First-principles data

Within WC, BaNi4InO7 in F-43m (spins up-up-down-down) is found to have a maximum site-projected spin moment of 1.239 Bohr magnetons and a magnetic energy difference E − E(FM start) of 59.09 meV per Ni atom. rhombohedral CrCl3 in R-3 was studied in HSEsol, where its maximum site-projected spin moment equals 2.965 Bohr magnetons. Experimentally, it has an ordered moment of 2.86 μB (for Cr, at 5.5 K, by neutron diffraction, on a single crystal). Pd2CrTe4 in C2/m (parallel magnetic moments) was studied in DFT (PBEsol), where its maximum site-projected spin moment equals 2.590 Bohr magnetons, its density of states within about 0.4 eV of the Fermi energy equals 0.606 states/eV per atom and its spin polarization around the Fermi energy equals 6.07 %. CrMn2I6 in C2/m (+0.5% (001) biaxial strain) was studied in vdW-DF, where its maximum site-projected spin moment equals 4.494 Bohr magnetons. Within DFT (r2SCAN), UCu2P2O10 in C2/m (+3% biaxial strain in the (010) plane) is found to have a maximum site-projected spin moment of 0.713 Bohr magnetons, an energy difference ΔE with respect to the unstrained lattice of 10.58 meV atom⁻¹ and a mean in-plane stress σ∥ (positive = tensile) of 4.226 GPa. LaCrO3 in Imma was studied in vdW-DF-C09, where its maximum site-projected spin moment equals 2.435 Bohr magnetons. Experimentally, LaCrO3 (Pnma) has an ordered moment of 2.49 μB (powder, for Cr, neutron diffraction). CuS2C2O6F6 in P-1 was studied in LDA+U, where its maximum site-projected spin moment equals 0.713 Bohr magnetons. MnRh2Ga in Fm-3m (spins parallel) was studied in DFT (LDA), where its maximum site-projected spin moment equals 3.300 Bohr magnetons. Within DFT (r2SCAN), MnTiBr6 in R-3 is found to have a maximum site-projected spin moment of 4.468 Bohr magnetons. Within hybrid DFT (HSE06), Mo4GaTe4Se4 in F-43m (+1.5% (001) biaxial strain) is found to have a maximum site-projected spin moment of 0.246 Bohr magnetons. Within hybrid DFT (HSE06), Ru4Ag2CuNi5 in Cm (Cm order with 44% unlike pairs) is found to have a maximum site-projected spin moment of 2.000 Bohr magnetons. Within M06-SX, TiTaO4 in P21/c is found to have a maximum site-projected spin moment of 0.881 Bohr magnetons. Ba3Cr2O8 in R-3m (+0.75% (10-10) biaxial strain) was studied in hybrid DFT (HSE06), where its maximum site-projected spin moment equals 0.772 Bohr magnetons. Within DFT (PBEsol), half-Heusler VCoSb (parallel magnetic moments) is found to have a maximum site-projected spin moment of 1.057 Bohr magnetons, a density of states within about 0.4 eV of the Fermi energy of 1.081 states/eV per atom and a spin polarization around the Fermi energy of 78.47 %. HfVBr6 in P-31m (parallel magnetic moments) was studied in r²SCAN+D3(BJ), where its maximum site-projected spin moment equals 2.454 Bohr magnetons. BaMnOsO6 in P312 (-4.5% (0001) biaxial strain, out-of-plane dimension fixed) was studied in HSEsol, where its maximum site-projected spin moment equals 2.786 Bohr magnetons. Within r²SCAN-L, C4H12F2CuN20 in P4nc is found to have a maximum site-projected spin moment of 0.653 Bohr magnetons. Within r²SCAN+rVV10, Rb2MnBr4 in I4/mmm (remark: not the ground state) is found to have a maximum site-projected spin moment of 4.605 Bohr magnetons. HgCr2O4 in I41/amd (-2% (100) biaxial strain) was studied in DFT (LDA), where its maximum site-projected spin moment equals 2.952 Bohr magnetons. Experimentally, HgCr2O4 (Fd-3m) has an ordered moment of 1.74 μB (for Cr, assuming a single magnetic phase, at a low temperature, by neutron diffraction, on a polycrystal). KErO2 in R-3m was studied in vdW-DF2 (remark: doubtful: the cells may be in different spin or electronic states, so their differences needn't come from the stated change), where its maximum site-projected spin moment equals 2.824 Bohr magnetons. Within LC-ωPBE, O in R-3m (P = 1.5 GPa) is found to have a maximum site-projected spin moment of 0.823 Bohr magnetons and a median optical transition energy of 24.02 eV. Within hybrid DFT (HSE06), cubic perovskite SrFeO3 in Pm-3m (UUD spin structure) is found to have a maximum site-projected spin moment of 3.513 Bohr magnetons. In experiments on SrFeO3 (cubic perovskite, Pm-3m), the ordered moment is 2.7 μB (for Fe, spiral order, near-stoichiometric oxygen). MgNiO2 in Pmmm was studied in hybrid DFT (HSE06), where its maximum site-projected spin moment equals 1.689 Bohr magnetons. RbCrVCl6 in P-31c was studied in TASK, where its maximum site-projected spin moment equals 3.344 Bohr magnetons.